Simulation summary

| Crystal | Symmetry | Theory | Average volume per atom [Å³/atom] | experimental value |
|---|---|---|---|---|
| Bi4UNb10TcO36 | P-1 | r2SCAN | 13.1 | - |
| Ti4Mo5Al23 | P4/mmm | r2SCAN | 15.2 | - |
| SrNi7Al8 | R-3m | r2SCAN | 14.2 | - |
| Rb2MgAlGe2 | P-4m2 | r2SCAN | 29.0 | - |
| AlPa2TaN6 | P2_1/c | r2SCAN | 11.8 | - |
| TaO(AsO4) | P4/n | HSE06 | 12.6 | - |
| MnTi2N3 | P-3m1 | r2SCAN | 9.5 | - |
| HoNi6Pt24Pb | Pm-3m | r2SCAN | 15.1 | - |
| Ir4BeB2P | I4/mcm | PBEsol | 11.2 | - |
| KThPt4 | R32 | r2SCAN | 23.8 | - |
| Sr3Ca3RhPd2 | P-62m | BEEF-vdW | 29.9 | - |
| TiNb3S6 | P6_3/mcm | r2SCAN+rVV10 | 17.9 | - |
| Cu16B16OSe31 | P2 | r2SCANh | 16.8 | - |
| SrRh6As4 | P-6m2 | LDA | 15.2 | volume 15.66 Å³/atom (diffraction) |
| Cs3Pt4Sn2 | Fmm2 | r2SCAN+rVV10 | 38.7 | - |
| LaAs2P3 | P2_1/m | r2SCAN | 22.5 | - |